[r²SCAN] Sr2Re2O3N3 (space group R-3m): formation energy per atom = -1.65 eV atom⁻¹
[r²SCAN] Li2BaSi3 (space group P6/mmm): crystallographic density Dx = 3.52 g/cc, cohesive energy = 3.45 eV atom⁻¹, density of states at the Fermi level = 0.29 per eV per atom
[HSE06] CsLaSe2 (space group R-3m): calculated smallest direct gap = 3.24 eV
[r²SCAN] MgTiB4 (space group P6/mmm): crystallographic density Dx = 3.53 g/cc, cohesive energy = 5.81 eV atom⁻¹, density of states at the Fermi level = 0.131 per eV per atom
[harmonic phonons (r²SCAN+U, with PBEsol+U's Born charges)] Li3CoF5 (space group P21): lowest optical phonon frequency at Γ from r2SCAN+U (negative if imaginary) = 61 cm^-1, highest Γ-point phonon frequency without LO-TO splitting (r2SCAN+U) = 564 cm^-1, r2SCAN+U frequency of the lowest cell-doubling zone-boundary phonon (imaginary modes listed as negative) = 37 cm^-1, largest imaginary phonon frequency (r2SCAN+U, reported as negative, 0 if none) = 0 cm^-1, upper limit of the r²SCAN+U phonon spectrum = 621 cm^-1, mean phonon wavenumber at the r²SCAN+U level = 301 cm^-1
[r²SCAN] Sc5Si3 (space group P63/mcm): magnetic moment per atom = 0.00 μ_B/atom
[r²SCAN] LuBr2F (space group Immm): formation energy per atom = -2.84 eV atom⁻¹
[HSE06] ZnGa3Sb3Te (space group Pmm2): calculated E_gap = 0.80 eV
[HSE06] orthorhombic perovskite strontium stannate (space group Pnma), carriers: holes: hole mass mh along the lowest-mass direction with the HSE06 hybrid functional = 1.89 mₑ, mh* in the heaviest direction (HSE06) = 2.22 mₑ, density of states effective mass of holes calculated with the HSE06 hybrid functional = 3.61 mₑ, assured hole density-of-states effective mass (HSE06) = 2.49 mₑ, valence-band Nv*K* at the HSE06 level = 2.4, assured valence-band Fermi surface complexity factor Nv*K* from HSE06 = 1.6
[r²SCAN+rVV10] C49 zirconium disilicide: volume per atom = 16.6 Å³/atom; vs lab value: volume 16.71 Å³/atom (diffraction)
[r²SCAN+rVV10] K3Ag3P2 (space group R-3m): volume per atom = 25.7 Å³/atom
[PBEsol] Fe4ZnB4 (space group P-4m2): PBEsol orientation-averaged coefficient of linear thermal expansion α at 300 K in the full quasiharmonic approximation = 9.4 ×10⁻⁶ K⁻¹, absolute ratio of negative- to positive-Grüneisen mode contributions to thermal expansion at 300 K (PBEsol) = 0.0 %
[PBE] Ca2PtBi (space group P4/mmm): crystallographic density Dx = 7.78 g/cc, E_hull (compound itself excluded from the hull) = 191 meV/atom, cohesive energy = 3.67 eV atom⁻¹, density of states at the Fermi level = 0.39 per eV per atom
[r²SCAN+U] LiCo2FeO4 (space group I-42m): formation energy per atom = -1.57 eV atom⁻¹
[an independent-particle absorption spectrum (r²SCAN+D4, shifted to HSE06's gap)] tungsten disulfide (space group R-3m), gap: HSE06, wavelength: 589, thickness: 500 (remark: on HSE06's gap): α at λ = 589 nm = 0.00 per μm, theoretical maximum solar cell efficiency for a film 500 nm thick = 12.3 %, index of refraction n for 589 nm light = 3.74, double refraction for 589 nm light = 1.277; vs lab value: WS2 (P63/mmc): size of the birefringence 1.31 (roughly, optically negative, for light of 1,550 nm, by spectroscopic ellipsometry, on exfoliated multilayer flakes); WS2 (layered, uniaxial, P63/mmc): refractive index 2.44 (at 1550 nm, along c, spectroscopic ellipsometry)
[PET-OMat, Reuss's bound at 300 K, on a structure that the potential relaxed and DFT didn't] LaDyO3 (space group P3m1): Reuss bulk modulus at 300 K from a machine-learning interatomic potential = 108.4 GPa
[the Bethe-Salpeter equation (on r²SCAN's bands)] Cs2AgScCl6 (space group Fm-3m): BSE binding energy of the lowest singlet exciton = 0.991 eV, energy of the first bright exciton relative to the lowest singlet exciton = 40 meV, total oscillator strength of the first bright excitonic transition = 0.71 per nm³, exciton singlet–triplet splitting = 211.8 meV
[r²SCAN+rVV10] RbInSi2S6 (space group P1): crystallographic density Dx = 3.08 g/cc, E_hull (compound itself excluded from the hull) = -26 meV/atom, cohesive energy = 4.13 eV atom⁻¹
[r²SCAN+rVV10] Hf2NbIn (space group P4/mmm): magnetic moment per atom = 0.00 μ_B/atom
[r²SCAN] YTh6C (space group R3m): volume per atom = 29.6 Å³/atom
[evGW0] cubic yttrium oxide (space group Ia-3): calculated E_gap = 6.44 eV; vs lab value: band gap 5.6 eV (approximate value)
[PBEsol, from the optical spectrum] PbAc2Th2O6 (space group I4/mmm), wavelength: 633, thickness: 200: intraband plasma frequency = 3.00 eV
[r²SCAN] Rb2SrMgI6 (space group Cmc21): magnetic moment per atom = 0.00 μ_B/atom
[r²SCAN] AuGaCl4 (space group Cmcm): ion-clamped dielectric constant = 3.37
[vdW-DF-cx] hieratite (potassium hexafluorosilicate): magnetic moment per atom = 0.00 μ_B/atom
[r²SCAN] Lu3AlO6 (space group R-3): calculated E_gap = 4.96 eV
[r²SCAN+rVV10] In2PSBr (space group P3m1): formation energy per atom = -0.60 eV atom⁻¹
[r²SCAN] Hg2Nb2O7 (space group I41md): magnetic moment per atom = 0.00 μ_B/atom
[r²SCAN+rVV10, averaged at 300 K] Ba2InSbSe5 (space group Cmc21): mean hole effective mass mh* = 0.68 mₑ
[r²SCAN+U] Li2UF5 (space group Cmmm): volume per atom = 10.5 Å³/atom
[r²SCAN+U] mariinskite (beryllium chromite): maximum local magnetic moment = 2.46 μB, saturation magnetisation μ_0M_s = 0.00 T, energetic preference for ferromagnetism over the lowest-lying alternative ordering = -13 meV per magnetic atom; vs lab value: ordered moment 1.55 μB (for Cr, 4.2 K, Cr I site)
[r²SCAN+rVV10] SrCa2I6 (space group P-31m), temperature: 300: r2SCAN BTE 4ph share of heat-carrying phonon scattering at T = 300 K = 22 %, r2SCAN BTE mean free path Λ50 at 50% thermal conductivity accumulation at 300 K = 3.6 nm